* La₂AsO₂ (I4/mmm): DFT-LDA volume 20.3 Å³ per atom
* InAl₄Sb₅ (I4̄m2), under biaxial strain of -0.8% in the (001) plane: PET-OMAD-S (machine-learned potential) volume 29.9 Å³ per atom
* copper selenite (P1̄): r2SCAN+D4 (remark: not the ground state) volume 13.8 Å³ per atom; vs experiment: CuSeO3 (P21/c): volume = 13.36 Å³/atom (diffraction)
* ScInCdSe₃ (Cmcm): GGA-PBEsol volume 24.6 Å³ per atom
* In₃Al₂NSb₄ (R3m): GGA-PBEsol volume 28.2 Å³ per atom
* CaCo₂P₂ (I4/mmm): HSE volume 13.9 Å³ per atom
* In₂HfN₂ (R3̄m): r2SCAN+rVV10+SOC volume 17.4 Å³ per atom
* CaSn₄ (I4/mmm): r²SCAN volume 30.5 Å³ per atom